According to r²SCAN, CaZnO2 [I41/amd] has an electron effective mass of 0.35 m_0.

At the r²SCAN level, LaTi2MgC [P4/mmm] shows a lowest zone-centre optic mode frequency (negative when imaginary) of 36.79 1/cm.

According to HSE, Ti2HfC [P63/mmc] has a bulk modulus of 144 GPa.

At the MACE-MPA-0+D3(BJ) (machine-learned potential) level, Sn2TiS2Se4 [P-3m1] (+3% biaxial strain in the (0001) plane, other dimensions held) shows an energy difference ΔE with respect to the unstrained lattice of 17.15 meV/atom and a ⟨σ∥⟩ (tension positive) of 3.713 GPa.

According to r²SCAN, LiZn2GaSe4 [I-42m] (remark: without LO-TO splitting) has an ω_max(Γ) of 362 1/cm.

At the r2SCAN-L level, YPd2P2 [P4/mmm] shows a ΔHf of -0.85 eV per atom.

According to optB86b-vdW, InAl4As2P3 [R3m] has a V/N of 22.7 A^3/atom.

At the HSE level, PrNiSi2 [Amm2] shows a DOS within ~0.2 eV of EF of 0.397 states/eV per atom, a spin polarization ratio near the Fermi energy of 3.69 % and a maximum atom-resolved spin moment of 1.998 μ_B.

In experiments on SrS2 (C2/c), the highest zone-centre phonon is 474 cm⁻¹ (nanostructure, Raman). According to r²SCAN, SrS2 [I4/mcm] (at 4.5 GPa) (remark: without LO-TO splitting) has an ω_max(Γ) of 509 1/cm.

At the GGA-PBEsol level, Cd2OS [P3m1] (at 1 GPa) shows a lowest zone-centre optic mode frequency (negative when imaginary) of 38.27 1/cm.

At the r²SCAN level, ordered Hf0.5Ti1.5MoPt [I4mm] (+2.4% biaxial strain in the (110) plane) shows a DOS within ~0.2 eV of EF of 0.596 states/eV per atom, an energy difference ΔE with respect to the unstrained lattice of 14.76 meV/atom and a ⟨σ∥⟩ (tension positive) of 6.199 GPa.

At the EAM (force field) level, CoWMo6 [C2/m] (remark: not the ground state) shows a Debye temperature from elastic constants of 426.1 K.

Experiment gives unstrained Ga2Se3 (β, Cc) a band gap of 1.98 eV (300 K, electrical). According to HSE, beta-Ga2Se3 (+1.6% biaxial strain in the (001) plane) has a theoretical direct band gap of 2.057 eV, an energy difference ΔE with respect to the unstrained lattice of 2.775 meV/atom and a ⟨σ∥⟩ (tension positive) of 1.048 GPa.

At the MACE-MPA-0 (machine-learned potential) level, TaIr3 [P63/mmc] shows a ΔHf of -0.62 eV per atom.

At the HSE level, full-Heusler CrCo2Al (-1% biaxial strain in the (001) plane) shows a lowest zone-centre optic mode frequency (negative when imaginary) of 243.0 1/cm.

At the BEEF-vdW level, ordered Nb0.5Ta0.5SiC2 [P3m1] (-2.4% uniaxial strain along [11-20]) shows a V/N of 12.3 A^3/atom.

According to r²SCAN, orthorhombic CdP2 (-2.4% biaxial strain in the (001) plane) has an energy difference ΔE with respect to the unstrained lattice of 8.831 meV/atom and a ⟨σ∥⟩ (tension positive) of -2.559 GPa.

According to HSE, Gd3Rb2TlS6 [C2/m] has an electron effective mass of 0.66 m_0.

At the DFT-LDA level, FeGe2 [I4/mcm] (-2.4% uniaxial strain along [001]) shows a V/N of 13.2 A^3/atom.

According to SG4, Sc2GaN3 [Immm] (+1.2% biaxial strain in the (001) plane) has a V/N of 10.8 A^3/atom.

At the PET-OMAD-S (machine-learned potential) level, MgBePb2P4 [I-4] shows an elastic stiffness c44 of 36.60 GPa, a polycrystalline Poisson's ratio ν (Hill average) of 0.302, a polycrystalline longitudinal sound velocity of 4.316 km s⁻¹, a polycrystalline transverse sound velocity of 2.299 km s⁻¹ and a Debye temperature from elastic constants of 268.2 K.

At the r²SCAN level, HfTaAl [Ima2] (on the lattice of HfTaGa) shows an average nearest-neighbor distance of 2.696 angstrom and an average Al-site bond length (10 nearest neighbors) of 2.732 angstrom.

According to GGA-PBEsol, hexagonal ZrO [P-62m] (-0.8% uniaxial strain along [1-100]) (remark: without LO-TO splitting) has an ω_max(Γ) of 540 1/cm.

According to SevenNet-l3i5 (machine-learned potential), chalcopyrite MgGeSb2 has a ΔHf of -0.05 eV per atom.

At the GGA-PBEsol level, AlGa3N3Sb [Cm] shows a DOS within ~0.2 eV of EF of 0.180 states/eV per atom.

In the lab, SnS (Pnma) shows a = 11.2, b = 3.987, c = 4.334 Å (diffraction, on the paper's own axes). In the lab, unstrained SnS (herzenbergite, GeS type, Pnma) shows a density of 5.197 g/cm³ (298 K, X-ray diffraction). At the r²SCAN level, orthorhombic SnS [Pnma] (+2% biaxial strain in the (100) plane) shows a unit cell dimension a of 11.17 angstrom, a cell parameter along the b axis of 4.034 angstrom, a c-axis length of 4.641 angstrom, a calculated density of 4.788 g/cm³, an average nearest-neighbor distance of 2.637 angstrom and a minimum distance from Sn to its nearest neighbors of 2.637 angstrom.

At the LAK level, V2GaC [R-3m] shows a V/N of 12.3 A^3/atom.

According to HSE06+D3(BJ), CuAgSe4O10 [P-1] has a theoretical electronic band gap of 1.77 eV.

At the HSE03 level, La6Sb3Se2S [C2/m] shows a theoretical electronic band gap of 0.00 eV.

According to GGA-PBEsol, Ga4Al3PAs6 [R3m] (remark: without LO-TO splitting) has an ω_max(Γ) of 403 1/cm.

According to PET-MAD-S 1.6 (machine-learned potential), MgPd2Sn [Fm-3m] (remark: without LO-TO splitting) has an ω_max(Γ) of 237 1/cm.

At the GGA-PBEsol level, MgZrPdCu [F-43m] shows a V/N of 16.4 A^3/atom.